Computed values

DFT-LDA gives Fe3Ge (Fm-3m) a magnetic moment of 1.32 μB/atom. Experiment gives it a saturation moment per atom of 1.323 μB (saturation magnetisation). DFT (PBEsol) predicts that Zn2CuAs2O8 (No. 2) ((010) biaxial strain, ε = +2.25%) has a magnetic moment of 0.08 μB/atom. DFT (PBE) predicts that CoPtNi4Cu2 (P3m1) (at 7.5 GPa) has a magnetic moment of 0.53 μB/atom. DFT (PBE) gives RuCaSrO4 (No. 107) a magnetic moment of 0.04 μB/atom. r2SCAN meta-GGA predicts that MgFeO2 (C2/m) (remark: not the ground state) has a magnetic moment of 0.00 μB/atom. HSE06 hybrid DFT predicts that VTi2HfO8 (No. 3) has a magnetic moment of 0.08 μB/atom. r2SCAN+rVV10 gives manganese chloride (MnCl2) (No. 166) (same cell size and shape as CoCl2) a magnetic moment of 1.67 μB/atom. DFT (PBE) gives Ba2CuWO6 (I4/m) (remark: doubtful: the run may have ended in a false, metastable or unconverged electronic or spin state) a magnetic moment of 0.00 μB/atom. PBE+U gives Mn2V3LiO8 (No. 12) a magnetic moment of 1.00 μB/atom. r2SCAN meta-GGA predicts that an atomically thin sheet of PtMoSe2Te2 (same cell size and shape as ZrPtSe2Te2) has a magnetic moment of 0.33 μB/atom. DFT (PBE) gives a sheet of FeAlO2Cl2 (remark: not the ground state) a magnetic moment of 0.82 μB/atom. PBE+U gives CrAgRb2F6 (No. 225) a magnetic moment of 0.30 μB/atom. DFT-LDA gives CrMnV2O8 (C2/m) (-1% biaxial strain in the (001) plane) a magnetic moment of 0.57 μB/atom. DFT (PBEsol) gives Ni2Pt3Fe (No. 10) (+1.6% biaxial (001) strain at constant perpendicular cell length) a magnetic moment of 0.88 μB/atom. DFT (PBEsol) predicts that Au3Mn3O8 (No. 155) has a magnetic moment of 0.77 μB/atom. DFT (PBE) predicts that Al4NiCo2Ir (No. 47) has a magnetic moment of 0.09 μB/atom. DFT (PBE) predicts that VWS2Se2 (No. 187) has a magnetic moment of 0.15 μB/atom. r2SCAN meta-GGA gives Ni2CoMo2 (No. 107) a magnetic moment of 0.42 μB/atom. DFT (PBE) predicts that Mn2BaSrO5 (No. 47) has a magnetic moment of 0.78 μB/atom. r2SCAN meta-GGA predicts that LaMnO3 (Pnma) (+1.6% biaxial strain in the (001) plane, other dimensions held) has a magnetic moment of 0.80 μB/atom. DFT (PBE) predicts that TiTaO4 (No. 113) has a magnetic moment of 0.15 μB/atom. HSE06 hybrid DFT predicts that VMg4N4 (No. 215) ((110) biaxial strain, ε = +1.2%) has a magnetic moment of 0.11 μB/atom. DFT (PBE) predicts that KCo2Zn6In3 (P6/mmm) has a magnetic moment of 0.10 μB/atom. r2SCAN meta-GGA gives Cr4ZrVC4 (C2/m) a magnetic moment of 0.50 μB/atom.